First-principles data

formula & symmetry & case & observed & functional & least direct gap by G0W0 from r2SCAN [eV] & excess of the least direct gap over the band gap by G0W0 from r2SCAN [eV] \\
\hline
BPS$_4$ & I-4 & - & BPS4 (alloy, Ibam): band gap 3.3 eV (UV-vis-NIR spectroscopy) & G0W0@r2SCAN & 3.85 & 0.00 \\
Li$_7$AlTa$_2$O$_{10}$ & P-1 & - & - & G0W0@r2SCAN & 7.58 & 0.17 \\
Sc$_2$O$_2$S & P6$_3$/mmc & start: r²SCAN & - & G0W0@r2SCAN & 4.32 & 0.46 \\
Sr$_2$GaNbO$_6$ & I4/m & - & band gap 3.8 eV (powder, diffuse reflectance) & G0W0@r2SCAN & 5.46 & 0.00 \\
InTiSBr$_5$ & P2/m & start: r²SCAN & - & G0W0@r2SCAN & 3.28 & 0.06 \\
RbLiZnO2 & C2/c & start: r²SCAN & - & G0W0@r2SCAN & 4.99 & 0.00 \\
beta-Li$_3$TaO$_4$ & - & start: r²SCAN & smallest direct gap 4.85 eV (diffuse reflectance) & G0W0@r2SCAN & 7.28 & 0.07 \\
Sr3BN3 & P4/mmm & start: r²SCAN & - & G0W0@r2SCAN & 1.60 & 0.01 \\